crystal; space group; system; theory; remark; calculated direct band gap [eV]; experiment
potassium mercury chloride K2HgCl4; C2/m; (010) face, thickness t = 4.2 Å; WC; -; 3.468; -
AsGa3In2P4; Cm; -; HSE06; -; 1.601; -
hafnium tin sulfide Hf2SnS6; P-31m; freestanding sheet, layer count 1; LDA; -; 1.168; -
Ag2SiTe3; Cmc21; (010) surface, 3.8 Å film; WC; -; 1.510; -
FLa2NSe(110) surface; C2/m; thickness t = 11.4 Å; r2SCAN; -; 2.409; -
Zr2Pt2AlBi; I-42d; (110) surface, 11.2 Å film; HSE06; doubtful: the gap is so narrow that the bands may be crossed or inverted; 0.216; -
ordered PbSe0.5Te0.5(11-20) surface; R3m; thickness t = 8.7 Å; LDA; -; 1.140; bulk PbSe0.5Te0.5 (alloy, Fm-3m): band gap = 0.3 eV (300 K, optical gap)
cesium sodium fluoride CsNa2F3; Immm; -; PBEsol; -; 5.642; -
Mg2ZnN2; C2/m; (100) surface, 13.9 Å film; rev-vdW-DF2; -; 0.611; -
K2OsO2Cl4; I4/mmm; (101) surface, 5.4 Å film; HISS; -; 4.200; -
strontium magnesium fluoride SrMg2F6; P-31m; (11-20) face, thickness t = 10.5 Å; HSE12; -; 8.788; -
CsPdBr3; C2/c; (110) surface, 19.0 Å film; N12; -; 0.937; -